## fluorite-type PtSn2
DFT-HSE06 results
volume: 23 Å³ per atom
observed: volume 22.19 Å³/atom (diffraction)

## Na2ZnSnSTe3 [Cm]
PET-OMat-S (machine-learned potential) results
lowest optical phonon at the zone centre (negative if imaginary): 42.26 cm⁻¹

## SrMg4 [I4/m]
DFT-r2SCAN results
volume: 28 Å³ per atom
observed: SrMg4 (P63/mmc): volume 30.15 Å³/atom (diffraction)

## Ca2Au3Ga [Pmm2]
DFT-HSE06 results
calculated band gap: 0.0 eV

## aluminum trichloride (AlCl3) [R-3], P = 1.5 GPa
CHGNet 0.3.0+D3(BJ) (machine-learned potential) results
lowest optical phonon at the zone centre (negative if imaginary): 96.17 cm⁻¹

## ZrCuGeSi [P4/nmm]
SevenNet-l3i5 (machine-learned potential) results
lowest optical phonon at the zone centre (negative if imaginary): 87.47 cm⁻¹

## Rb2CdSnBr6 [R3]
vdW-DF3-opt1 results
formation energy: -1.5 eV per atom

## NaAgF2 [P21/m], ε_[100] = +2%, uniaxial
DFT-PBEsol results
lowest optical phonon at the zone centre (negative if imaginary): 60.86 cm⁻¹